DFT results

1. Hf3VC4 (space group Pmmm): PBEsol+DMFT theoretical band gap 0.00 eV
2. Cd<sub>3</sub>Hg<sub>2</sub>Te<sub>5</sub> (space group I-4m2): r2SCAN theoretical band gap 0.41 eV
3. CoPdNi<sub>4</sub> (space group Cmmm): PBEsol+DMFT theoretical band gap 0.00 eV
4. CuAsN<sub>2</sub> (space group I-42d), constrained to the CuPN<sub>2</sub> lattice: GW (G0W0 from HSE06) theoretical band gap 2.32 eV
5. NiGe<sub>3</sub>Se<sub>2</sub>Te<sub>2</sub> (space group Cm), constrained to the SnGe<sub>3</sub>Se<sub>2</sub>Te<sub>2</sub> lattice: HSE06 theoretical band gap 0.00 eV
6. Ra<sub>2</sub>AuInO<sub>4</sub> (space group P4/mmm), ε<sub>biax</sub> = +0.75% in the (110) plane: HSE06 theoretical band gap 2.66 eV
7. Sc2InN3 (space group P-3m1), -3.6% biaxial strain in the (0001) plane, other dimensions held: TM theoretical band gap 0.85 eV
8. zinc silicon diphosphide (ZnSiP<sub>2</sub>) (space group P-4m2): r2SCAN theoretical band gap 1.00 eV [experimental value: ZnSiP2 (chalcopyrite, I-42d): band gap 2.17 eV]
9. CaPb2Br6 (space group R-3m): r2SCAN theoretical band gap 3.08 eV
10. AuCu<sub>5</sub>Al<sub>2</sub> (space group I4/mmm): r²SCAN+SOC theoretical band gap 0.00 eV
11. NaIn<sub>3</sub>P<sub>2</sub>Te<sub>2</sub> (space group P-4m2), -3% biaxial strain in (001), no Poisson relaxation: vdW-DF3-opt1 theoretical band gap 0.28 eV
12. Na<sub>2</sub>SrGeI<sub>6</sub> (space group R3): r2SCAN theoretical band gap 3.29 eV
13. Rh<sub>2</sub>PdAl (space group P4/mmm), constrained to the Rh<sub>2</sub>CuAl lattice: HISS theoretical band gap 0.00 eV
14. AuMg3N (space group Pm-3m): r²SCAN+SOC theoretical band gap 0.00 eV
15. lanthanum monochloride (LaCl) (space group C2/m): HSE12s theoretical band gap 0.00 eV
16. Zr<sub>3</sub>In (space group P6<sub>3</sub>/mmc): mBEEF theoretical band gap 0.00 eV
17. Ba<sub>2</sub>OTe (space group P4/nmm): revPBE0 theoretical band gap 3.40 eV [experimental value: optical gap 2.93 eV (for light polarised perpendicular to c, at an unstated temperature, by optical absorption, on a thin flake of a single crystal)]
18. Al2PSb (space group R3m): B1WC theoretical band gap 1.15 eV
19. InZnRhO<sub>4</sub> (space group Imma): evGW0@PBEsol theoretical band gap 1.68 eV
20. SnVS4 (space group P2/m): HISS theoretical band gap 0.00 eV
21. Cd<sub>2</sub>HgS<sub>2</sub>Te (space group P3m1): M11 theoretical band gap 4.25 eV
22. marcasite-type ruthenium dinitride, under uniaxial strain of +4.5% in the [001] direction, other dimensions fixed: HSE06 theoretical band gap 0.00 eV
23. CoAl<sub>3</sub> (space group P6<sub>3</sub>/mmc): PBEsol+DMFT theoretical band gap 0.00 eV
24. Ba<sub>3</sub>SrHf<sub>4</sub>O<sub>12</sub> (space group Amm2), ε<sub>biax</sub> = +3.6% in the (001) plane: HSE12 theoretical band gap 5.48 eV
25. RbCu<sub>3</sub>SSe (space group P3m1): HSE06 theoretical band gap 2.69 eV
26. Ta<sub>3</sub>P<sub>5</sub> (space group Cmcm), ε<sub>biax</sub> = +1.5% in the (010) plane: PBEsol theoretical band gap 0.00 eV
27. TaVIr2 (space group I-4m2): HSE06 theoretical band gap 0.00 eV
28. Sc<sub>2</sub>RuAl (space group P4/mmm), pressure: 1.5 GPa: HSE06 theoretical band gap 0.00 eV
29. Rb2H2S (space group C2/c), on the lattice of K2H2S: GW (G0W0 from r²SCAN) theoretical band gap 5.57 eV
30. ZrRuCoGa (space group F-43m): PBEsol+DMFT theoretical band gap 0.00 eV
31. MgZn<sub>3</sub>O<sub>2</sub>S<sub>2</sub> (space group Pmm2): GW (G0W0 from r²SCAN) theoretical band gap 2.62 eV
32. TaNb7AlGaGe2 (space group P1): HSE06 theoretical band gap 0.00 eV